Simulation summary

DFT (PBEsol) predicts that Nd2FeCoO6 (P4/mmm) has a net magnetization of 1.04 μB per atom. DFT (LDA) predicts that BaCaTe2 (P4/mmm) (on the lattice of BaSrTe2) has an incompressibility of 30 GPa. DFT (r2SCAN) gives ZrCd2 (I41/amd) (-2.25% biaxial strain in the (001) plane, other dimensions held) a calculated Eg of 0.00 eV. BLYP predicts that tetragonal RuRhCo2Al4 intermetallic (No. 139) has a cell volume per atom of 13.2 Å3/atom. DFT (r2SCAN) predicts that trigonal HgMg7S6Se2 (No. 156) has a strong-absorption onset (α = 10 μm⁻¹) of 3.751 eV, a R(589 nm) of 14.29 %, a RI at 589 nm of 2.204, an optical constant k at λ = 589 nm of 0.145, a RI at 193 nm of 2.665 and an optical constant k at λ = 193 nm of 1.647. TASK predicts that monoclinic rubidium thallium terbium sulfide (Rb2TlTb3S6) (No. 12) (at 1 GPa) has a maximum atom-resolved spin moment of 5.815 μB. r2SCAN+D3(BJ) gives 1T-TiS2 (P-3m1) (-1% uniaxial strain along [0001]) a unit-cell parameter a of 3.405 Å, a unit cell dimension c of 5.628 Å, a ρ of 3.290 g/cc, a mean nearest-neighbour (NN) spacing of 2.415 Å, a shortest S–neighbor distance in the first coordination shell of 2.415 Å and a longest S bond length in the first coordination shell of 2.415 Å. Experimentally, unstrained TiS2 (CdI2 type, P-3m1) has a = 3.4, c = 5.69 Å. Experimentally, unstrained TiS2 (P-3m1) has a density of 3.22 g/cm³ (293 K). PET-MAD-S 1.6 (machine-learned potential) gives triclinic MgGaAlSe3Te (No. 1) (remark: without LO-TO splitting) a highest optical phonon frequency at Γ of 353 cm-1. hybrid DFT (HSE06) predicts that MgCdHg4S6 (Cm) (+1.6% uniaxial strain along [100], other dimensions held) has a calculated Eg of 1.33 eV. r2SCAN+D3(BJ) predicts that VPtSe2Te2 (P3m1) has an enthalpy of formation of -0.50 eV/atom. DFT (r2SCAN) gives rhombohedral cobalt palladium sulfide (CoPdS3) (No. 161) a cell volume per atom of 15.8 Å3/atom. AM05 predicts that orthorhombic MoRh2Co intermetallic (No. 63) (remark: doubtful) has a net magnetization of 0.00 μB per atom. MACE-MPA-0 (machine-learned potential) gives Cu2MgCl4 (I-42m) an enthalpy of formation of -1.09 eV/atom. MVS gives ZnIn2GeO6 (R3) a mh* (harmonic average over directions) of 2.081 m_e. PET-OMat-S (machine-learned potential) predicts that tetragonal Zr4Ni4LiAg intermetallic (No. 127) has a transverse sound velocity vt of the polycrystalline aggregate of 2.406 km/s and a Debye temperature from elastic wave velocities of 314.6 K. hybrid DFT (HSE06) predicts that CdSbSe2Cl (C2/m) (on the lattice of CdSbS2Cl) has an incompressibility of 45 GPa. DFT (PBEsol) gives cubic Mg6BiSbN (No. 216) (+1% equibiaxial strain in (001)) a cell volume per atom of 19.9 Å3/atom. rVV10 predicts that triclinic C4H4O2 (No. 2) has a cell volume per atom of 9.8 Å3/atom. In the lab, it shows a volume of 10.54 Å³/atom (154 K, diffraction). HSEsol gives monoclinic Sr2AuSbO6 (No. 12) (in the Sr2AuBiO6 lattice) a calculated Eg (direct) of 3.210 eV and a mh* (harmonic average over directions) of 2.978 m_e. HLE16 predicts that orthorhombic cadmium zirconium fluoride (CdZrF6) (No. 67) has a calculated Eg of 6.35 eV. DFT (r2SCAN) gives InAl4P4Sb (R3m) (+2% biaxial strain in the (0001) plane) a mh* (harmonic average over directions) of 0.291 m_e, a total energy per atom referenced to zero strain of 9.249 meV atom⁻¹ and an average in-plane stress (σxx + σyy)/2 (tensile > 0) of 3.127 GPa. MN15-L predicts that rhombohedral Ga2Al3NSb4 (No. 160) has a calculated Eg of 0.00 eV. TM gives rhombohedral hafnium titanium chromium nitride (Hf2Ti2Cr3N7) (No. 160) a mean density of states in a window of roughly ±0.4 eV centred on EF of 0.283 states/eV per atom, a spin polarization around the Fermi energy of -39.64 % and a maximum atom-resolved spin moment of 2.242 μB. DFT (PBEsol) predicts that rhombohedral CaSrPBr (No. 160) has a wavenumber of the lowest-lying optical phonon at the Brillouin zone centre (negative if imaginary) of 72.84 cm-1. DFT (r2SCAN) predicts that tetragonal BaMgBi2 intermetallic (No. 139) has a cell volume per atom of 34.6 Å3/atom. MACE-MPA-0 (machine-learned potential) predicts that CuHf (Pm-3m) has an enthalpy of formation of -0.10 eV/atom. DFT (PBEsol) gives monoclinic tin niobium oxide (SnNb2O6) (No. 15) a cell volume per atom of 12.8 Å3/atom. Measurements on it find a volume of 12.87 Å³/atom (diffraction). rSCAN gives cubic zinc selenide (ZnSe) (No. 225) (remark: doubtful: it includes the strain energy of another functional's geometry) an enthalpy of formation of -0.52 eV/atom. Experiment gives ZnSe (F-43m) a formation enthalpy of -163 kJ/mol, or -0.8447 eV/atom (298 K). MACE-MPA-0 (machine-learned potential) predicts that Ba4Sr6NiPd (Pmmm) has an incompressibility of 14 GPa. r2SCAN+rVV10 gives NaBa4Ta3O12 (Im-3m) a calculated Eg (direct) of 3.557 eV. DFT (PBEsol) predicts that tetragonal YHf4Co5 intermetallic (No. 123) has a cell volume per atom of 15.5 Å3/atom. SCAN gives hexagonal platinum telluride (PtTe2) (No. 186) a mean density of states in a window of roughly ±0.2 eV centred on EF of 0.309 states/eV per atom.